In experiments on unstrained Nb (Im-3m), the volume is 18.56 Å³/atom (diffraction). With PET-OMAD-S (machine-learned potential), we obtain for Nb (-3% uniaxial strain along [110]) a cell volume per atom of 17.5 A^3/atom.
Calculations on CaAl2Si2-type BaCd2As2 with DFT (PBEsol) yield a cell volume per atom of 26.8 A^3/atom.
In experiments on V3Si (Pm-3n) at ambient pressure, the volume is 13.03 Å³/atom (diffraction). Calculations on A15 V3Si [Pm-3n] (at 12 GPa) with DFT (PBE) yield a cell volume per atom of 12.3 A^3/atom.
Experiment gives YNi2 (Fd-3m) a volume of 15.26 Å³/atom (diffraction). With PET-OMAD-S (machine-learned potential), we obtain for MgCu2-type YNi2 a cell volume per atom of 14.7 A^3/atom.
Calculations on Na3As-type Rb3Sb with DFT-LDA yield a cell volume per atom of 44.3 A^3/atom.
In experiments on SrSe (Fm-3m) at ambient pressure, the volume is 30.23 Å³/atom (diffraction). Calculations on rock-salt SrSe (at 4 GPa) with PET-OMat-S (machine-learned potential) yield a cell volume per atom of 28.8 A^3/atom.
With DFT (PBEsol), we obtain for W3Ni [Pm-3m] a cell volume per atom of 14.4 A^3/atom.
Measurements on YSb (Fm-3m) find a volume of 29.28 Å³/atom (diffraction). Calculations on NaCl-type YSb with PET-OMAD-S (machine-learned potential) yield a cell volume per atom of 28.6 A^3/atom.
As measured, unstrained Cu (Fm-3m) has a volume of 11.83 Å³/atom (diffraction). With PET-OMat-S (machine-learned potential), we obtain for Cu (+2% uniaxial strain along [111]) a cell volume per atom of 11.9 A^3/atom.
With DFT (PBEsol), we obtain for Mo2GeSi3 [P4mm] a cell volume per atom of 13.7 A^3/atom.
Calculations on Ru2AlSi [P4/mmm] (1 + 1 superlattice) with DFT (PBEsol) yield a cell volume per atom of 12.7 A^3/atom.
Measurements on Au2S (Pn-3m) find a volume of 21.09 Å³/atom (diffraction). With PET-MAD-S 1.6 (machine-learned potential), we obtain for Au2S [Pn-3m] a cell volume per atom of 24.8 A^3/atom.